Within optB88-vdW, B_i (q = 0) in Pd12Ti3Y (space group P4/mmm, tetragonal) (32-atom simulation cell) is found to have a DOS near EF (about ±0.4 eV) of 0.934 states/eV per atom.

Within SOGGA11, Mo_Hf (site 1 of 3) in VTi3Hf3N7 (space group R3m, rhombohedral) (dopant: Mo, 11.1%) (remark: doubtful: the cells may differ in a second way, such as a distortion that only some of them made, so their differences needn't come from the stated change) is found to have a DOS near EF (about ±0.4 eV) of 0.393 states/eV per atom.

Cu2Ag5 (space group C2/m, monoclinic) was studied in DFT-HSE06, where its DOS near EF (about ±0.4 eV) equals 0.241 states/eV per atom.

Mo7Ta (space group R-3m, rhombohedral) was studied in DFT-PBEsol, where its DOS near EF (about ±0.4 eV) equals 0.534 states/eV per atom.

Within AM05, Al4Ni2MoTi (space group Pmm2, orthorhombic) is found to have a DOS near EF (about ±0.4 eV) of 0.678 states/eV per atom.

Zr5ScN6 (space group C2/m, monoclinic) was studied in DFT-r2SCAN, where its DOS near EF (about ±0.4 eV) equals 0.279 states/eV per atom.

A neutral C-on-N antisite (site 1 of 3) in Nb5MoC3N3 (space group P3m1) (48-atom cell) was studied in DFT-HSE06, where its DOS near EF (about ±0.4 eV) equals 0.306 states/eV per atom.

When CrB2 (P6/mmm) is measured, the ordered moment is 0.5 μB (hexagonal C32 (AlB2-type), single crystal, for Cr, neutron scattering). Within DFT-r2SCAN, AlB2-type CrB2 (space group P6/mmm, hexagonal) is found to have a DOS near EF (about ±0.4 eV) of 0.396 states/eV per atom, an electron spin polarization in an energy window around EF of 63.10 % and a maximum atom-resolved spin moment of 1.975 μB.

Within DFT-HSE06, Mg6In2N (space group P4/mmm) is found to have a DOS near EF (about ±0.4 eV) of 0.269 states/eV per atom.

Within DFT-PBEsol, MoIr2Rh4Ga (space group P4/mmm) is found to have a DOS near EF (about ±0.4 eV) of 0.687 states/eV per atom, a GH of 149.3 GPa, a Hill-averaged Young's modulus of 383.3 GPa, a C11 of 532.9 GPa, a C12 of 130.6 GPa and a C13 of 212.9 GPa.

A neutral O vacancy (site 1 of 2) in Mo2VO6 (space group P42/mnm) (36-atom cell) was studied in GAM, where its DOS near EF (about ±0.4 eV) equals 0.509 states/eV per atom, its electron spin polarization in an energy window around EF equals 45.23 %, its net magnetic moment of the simulation cell (spin only) equals 8.33 μB and its maximum atom-resolved spin moment equals 1.628 μB.

A neutral Y-on-Cu antisite in Y3CuO (space group Cmcm) (30-atom cell) was studied in HSEsol, where its DOS near EF (about ±0.4 eV) equals 0.604 states/eV per atom.

Nb4BaO6 (space group Cmmm, orthorhombic) was studied in r²SCAN+D3(BJ), where its DOS near EF (about ±0.4 eV) equals 0.235 states/eV per atom.

Sc7Ge2Te2 (space group Imm2, orthorhombic) was studied in r²SCAN+SOC, where its DOS near EF (about ±0.4 eV) equals 0.884 states/eV per atom.

Within DFT (LDA), Pb_Sn (site 1 of 3) in Sn3Al2Zn3N8 (space group Pm, monoclinic) (1/6 substitution) is found to have a DOS near EF (about ±0.4 eV) of 0.145 states/eV per atom.

BaAs3 (space group C2/m, monoclinic) was studied in GAM, where its DOS near EF (about ±0.4 eV) equals 0.135 states/eV per atom.

Within SOGGA, Se substituting for Te (site 2 of 5) in La4SbTe7 (space group P-4m2) (1 in 14) (remark: doubtful) is found to have a DOS near EF (about ±0.4 eV) of 0.209 states/eV per atom.

Within r²SCAN+SOC, Al2NbHf3 (space group P-3m1, trigonal) is found to have a DOS near EF (about ±0.4 eV) of 0.754 states/eV per atom.

N_O in PtCaRa2O6 (space group Fm-3m, cubic) (1/24 substitution) was studied in mBEEF, where its DOS near EF (about ±0.4 eV) equals 0.648 states/eV per atom.

Within OFR2, Sb_i (q = 0) in SnAuSb (space group P3m1, trigonal) (27-atom simulation cell) is found to have a DOS near EF (about ±0.4 eV) of 0.466 states/eV per atom.

Co8WNb2Ta (space group P3m1, trigonal) was studied in BEEF-vdW, where its DOS near EF (about ±0.4 eV) equals 1.515 states/eV per atom.

O_i (q = 0) in Cs4O5At (space group I4, tetragonal) (30-atom simulation cell) was studied in DFT-PBEsol (remark: doubtful: the average over energy may be far from the value at the Fermi level itself, and can even change the other way), where its DOS near EF (about ±0.4 eV) equals 0.382 states/eV per atom.

InAlPd4La (space group I-4m2, tetragonal) was studied in DFT-r2SCAN, where its DOS near EF (about ±0.4 eV) equals 0.411 states/eV per atom and its formation energy referenced to the I4/mmm phases of LaPd4In2 and LaPd4Al2 equals 14.76 meV per atom.

Within SCAN, RuTaK2O6 (space group Fm-3m, cubic) (remark: not the ground state; doubtful: the run may have ended in a false, metastable or unconverged electronic or spin state) is found to have a DOS near EF (about ±0.4 eV) of 0.511 states/eV per atom and a maximum atom-resolved spin moment of 0.000 μB.

Within DFT-HSE06, Sr_Y in YB4 (space group P4/mbm, tetragonal) (1/8 substitution) is found to have a DOS near EF (about ±0.4 eV) of 0.104 states/eV per atom.

GaIn2Mg7 (space group P3m1, trigonal) was studied in DFT-r2SCAN, where its DOS near EF (about ±0.4 eV) equals 0.308 states/eV per atom.

Ta4Mg5 (space group I4/mmm, tetragonal) was studied in DFT-r2SCAN, where its DOS near EF (about ±0.4 eV) equals 0.529 states/eV per atom, its GH equals 53.72 GPa, its Hill-averaged Young's modulus equals 132.4 GPa, its C11 equals 112.7 GPa, its C12 equals 62.06 GPa and its C13 equals 64.13 GPa.

Within r²SCAN+SOC, Sr_Ba (site 2 of 2) in NiBa2P (space group R3m, rhombohedral) (1/14 substitution) is found to have a DOS near EF (about ±0.4 eV) of 0.605 states/eV per atom.

Within BEEF-vdW, S_P (next to 3 Nb and 3 Ti) in Nb3TiC2P2 (space group P3m1, trigonal) (1/8 substitution) is found to have a DOS near EF (about ±0.4 eV) of 0.321 states/eV per atom.

Ag5AuY6 (space group P2/m, monoclinic) was studied in DFT-HSE06, where its DOS near EF (about ±0.4 eV) equals 0.546 states/eV per atom.

Within TPSS, Ti_Y in Al4FeY (space group Pmma, orthorhombic) (1/4 substitution) is found to have a DOS near EF (about ±0.4 eV) of 0.476 states/eV per atom.

Within HISS, Cl_S in Sc5Sb3S (space group P-31m, trigonal) (1/6 substitution) is found to have a DOS near EF (about ±0.4 eV) of 0.484 states/eV per atom.